Simulation summary

crystal; symmetry; case; experiment; theory; remark; result
Ga3Co2Mn; P4/mmm; -3.6% equibiaxial strain in (110); -; DFT-HSE06; doubtful: the cell isn't fully relaxed; volume 12 Å³/atom
Ga4Si; I4/m; -; -; DFT-PBEsol; without LO-TO splitting; highest zone-center phonon frequency 166 cm-1
Ruddlesden–Popper Ti2Sr3O7; -; +0.8% equibiaxial strain in (001); unstrained Ti2Sr3O7 (I4/mmm): volume 12.92 Å³/atom (diffraction); DFT (LDA); -; volume 13 Å³/atom
CuScSSe; C2/m; -; -; N12; -; theoretical band gap 0.7 eV
Al2Ga3BAs6; P3m1; -; -; DFT-HSE06; -; lowest optical phonon at the zone centre (negative if imaginary) 43.60 cm⁻¹
CuCo; Pm-3m; -; -; EAM (force field); without LO-TO splitting; highest zone-center phonon frequency 260 cm-1
Ta6O; C2/m; -1.2% equibiaxial strain in (001); -; DFT-r2SCAN; -; lowest optical phonon at the zone centre (negative if imaginary) 95.96 cm⁻¹
InGeSb; P213; -; -; BEEF-vdW; -; density of states within about 0.4 eV of the Fermi level 0.570 states/eV per atom
KPtO6I; P312; -; -; WC; -; formation energy -0.8 eV/atom
CuRu4Ta3; Pmmm; -; -; WC; doubtful: it includes the strain energy of another functional's geometry; formation energy -0.3 eV/atom
Ta2Si; I4/mcm; -3% biaxial strain in the (001) plane; -; DFT-r2SCAN; -; strain normal to the (001) plane 3.176 %
Ti2WNbRu4; P4/mmm; -; -; MACE-MPA-0 (machine-learned potential); -; volume 15 Å³/atom
Ti2VSi2Ge; Cmmm; -; -; DFT-PBEsol; without LO-TO splitting; highest zone-center phonon frequency 391 cm-1
NaAgF2; P21/m; +2% uniaxial strain along [100]; -; DFT-r2SCAN; -; "lowest optical phonon at the zone centre (negative if imaginary) 67.46 cm⁻¹; mean electronic relative permittivity 2.833; long-wavelength refractive index (mean over directions) 1.683"
manganese(II) niobate; C2/m; -; -; r2SCAN+rVV10; -; net magnetic moment 0.6 μB/atom
In2OTe2; I41md; -; -; DFT-HSE06; -; mean electron effective mass 0.20 m_e